We ran GGA-PBEsol on L12 Ni3Fe and found that its volume is 10.6 Å³/atom. Experimentally, it has a volume of 11.14 Å³/atom (diffraction).

We ran r²SCAN on Cu6SbAsSe8 in Amm2 (-0.75% biaxial strain in the (001) plane) and found that its volume is 21.9 Å³/atom.

We ran GGA-PBEsol on Ni2MgSn in #225 and found that its volume is 14.1 Å³/atom. When it is measured, the volume is 14.17 Å³/atom (diffraction).

When Zr6TiGeO16 in #5 is calculated with GGA-PBE, the volume is 11.3 Å³/atom.